First-principles data

Compound	Symmetry	Case	Theory	Result	measured
CoPd3	P4/nmm	on the lattice of CoNi3	PBEsol	bulk modulus K 695 GPa	-
tetragonal CrRh$_{2}$In	I4/mmm	-	PBEsol	net spin moment 0.00 μB per atom	-
tetragonal GdBi$_{2}$O$_{4}$Cl	P4/mmm	(001)-plane biaxial strain: -3%	MACE-MPA-0 (machine-learned potential)	lowest optical phonon frequency at Γ (imaginary shown as negative) 59.26 cm-1	-
Hg5ZnS2Te4	Cm	-	r2SCAN	formation enthalpy -0.25 eV per atom	-
trigonal TiTaNbMo$_{6}$	P312	-	r2SCAN	unit-cell parameter a 7.737 angstrom; c-axis lattice parameter 2.806 angstrom; ρ 10.24 g/cm^3; average nearest-neighbour interatomic distance 2.724 angstrom; min. Mo–1NN distance 2.709 angstrom; distance from Mo to its farthest first-shell neighbor 2.806 angstrom	-
hexagonal FeGe	P6/mmm	ε = +2.4% along [11$\bar{2}$0], all other strain components zero	PBEsol	DOS within ~0.2 eV of E$_{F}$ 0.854 states/eV per atom; electron spin polarization in an energy window around E$_{F}$ -55.19 %; max. atomic spin moment m$_{s}$ 1.451 μB; uniaxial stress (+ tensile, − compressive) 6.541 GPa	unstrained FeGe (P6/mmm): ordered moment = 1.6 μB (single crystal, for Fe, 4.2 K, single-crystal neutron diffraction)
hexagonal Y$_{2}$Co$_{6}$Al$_{3}$B	P$\bar{6}$m2	-	MVS	computed band gap 0.00 eV	-
GeSiC	P-3m1	-3.6% biaxial strain in the (0001) plane, other dimensions held	rev-vdW-DF2	computed band gap 0.00 eV	-
antifluorite K$_{2}$SnCl$_{6}$	-	-	PBEsol	electron effective mass 0.44 mₑ	-
Pb5CdSeTe5	P3m1	-2.4% biaxial strain in the (0001) plane	SCAN+rVV10	electron effective mass 0.19 mₑ	-
tetragonal Zn$_{2}$GaPN$_{4}$	I$\bar{4}$	-	optB88-vdW	formation enthalpy -0.76 eV per atom	-
tetragonal Sc$_{4}$In$_{3}$N$_{7}$	I4mm	-	PBEsol	volume 11.8 Å3/atom	-